With vdW-DF3-opt2, we obtain for YHgGa₂Al (F222) an atomic volume of 20.0 A^3/atom.
With PET-MAD-S 1.6 (machine-learned potential), we obtain for Zn6SSeTe4 (P3m1) an atomic volume of 26.0 A^3/atom.
Calculations on rhombohedral BaBiO₃ (+1.6% axial strain in the [0001] direction) with optB88-vdW yield an atomic volume of 17.5 A^3/atom. In the lab, unstrained BaBiO3 (R-3) shows a volume of 16.52 Å³/atom (diffraction).
With r2SCAN, we obtain for Li₂PdIn (F4̄3m) an atomic volume of 16.1 A^3/atom.
Calculations on Sc₂S₂Te (Immm) with LDA yield an atomic volume of 23.3 A^3/atom.
With PBEsol, we obtain for Li₂Te (P4/nmm) an atomic volume of 20.7 A^3/atom. Experiment gives Li2Te (Fm-3m) a volume of 22.93 Å³/atom (diffraction).
With BEEF-vdW, we obtain for MgPd₂Sn (Fm3̄m) an atomic volume of 17.5 A^3/atom.
Calculations on Ba₂MoZnN (P4/mmm) with BEEF-vdW yield an atomic volume of 27.5 A^3/atom.
Calculations on SrNiGe₃ (I4mm) with HSE06 yield an atomic volume of 18.9 A^3/atom.
With PBEsol, we obtain for Rh2O3(II)-type Ga₂O₃ (+1% (100) biaxial strain) an atomic volume of 9.5 A^3/atom. In the lab, unstrained Ga2O3 (C2/m) shows a volume of 10.44 Å³/atom (273 K, diffraction).
With r2SCAN, we obtain for PtAu (P4/nmm) an atomic volume of 16.4 A^3/atom.
With PBEsol, we obtain for Ti₅MoN₆ (P3̄m1) an atomic volume of 9.4 A^3/atom.